Computed values

At the r²SCAN+rVV10 level, ordered SnSe1.5S0.5 (Pmmn) shows an atomic volume of 28.4 A^3/atom.
According to r2SCAN, Ba3Ca4H12BrCl (P-6) has an atomic volume of 16.3 A^3/atom.
According to r2SCAN, LiSi2P3 (Cmc2_1) has an atomic volume of 19.1 A^3/atom.
At the r2SCAN level, Ca6Zr7Tc(BO3)14 (P1) shows an atomic volume of 11.2 A^3/atom.
At the HSE06 level, NaAcCrTcO6 (Cm) shows an atomic volume of 11.7 A^3/atom.
According to r2SCAN, ScPt8 (I4/mmm) has an atomic volume of 15.5 A^3/atom.
According to r2SCAN, RbNa2Pd3P2 (R-3m) has an atomic volume of 21.5 A^3/atom.
At the HSE06 level, Mg10Ni5Sc4O21 (C2/m) shows an atomic volume of 10.0 A^3/atom.
At the r²SCAN+rVV10 level, Cs2Zn3Se4 (Ibam) shows an atomic volume of 28.1 A^3/atom.
According to r2SCAN, MgIr2P2 (I4/mmm) has an atomic volume of 14.9 A^3/atom.
According to r2SCAN, NaBaSr4GeSe5 (Amm2) has an atomic volume of 31.2 A^3/atom.
At the r2SCAN level, Hf2Ta13Hg3 (Cmm2) shows an atomic volume of 18.9 A^3/atom.
According to r²SCAN+rVV10, BaSnN2 (P212121) has an atomic volume of 18.2 A^3/atom.
At the r2SCAN level, Sn(PO4)F (P4/n) shows an atomic volume of 11.8 A^3/atom.
At the HSEsol level, BaPbSe2 (C2/c) shows an atomic volume of 32.7 A^3/atom.
According to r²SCAN+rVV10, type-II clathrate Ge (Fd-3m) has an atomic volume of 25.8 A^3/atom. In the lab, Ge (P43212) shows a volume of 20.45 Å³/atom (diffraction).
At the r²SCAN+rVV10 level, Rb10K9In(N3)20 (P1) shows an atomic volume of 16.9 A^3/atom.
At the r2SCAN level, BaAu3Ga4 (P4/mmm) shows an atomic volume of 21.5 A^3/atom.
According to r2SCAN, RaAg2SnS4 (I222) has an atomic volume of 26.4 A^3/atom.
According to r2SCAN, Nb3Pd (Pm-3n) has an atomic volume of 17.3 A^3/atom.
At the r²SCAN+rVV10 level, Cs2ZrO3 (Cmce) shows an atomic volume of 24.1 A^3/atom.
At the r²SCAN+rVV10 level, KAlTe2 (C2/c) shows an atomic volume of 35.2 A^3/atom.
At the r²SCAN+rVV10 level, Cu3TaTe2Se2 (F-43m) shows an atomic volume of 24.1 A^3/atom.
At the r2SCAN level, Na2Y14IrO14I19 (P-1) shows an atomic volume of 26.6 A^3/atom.